How well do first-principles methods describe Li6Sr3Ta2O11 (Pmma)?

### Volume
| source | value | notes |
|---|---|---|
| r2SCAN | 11.63 Å³/atom | calculated |
| experiment | 11.71 Å³/atom | 298 K, diffraction |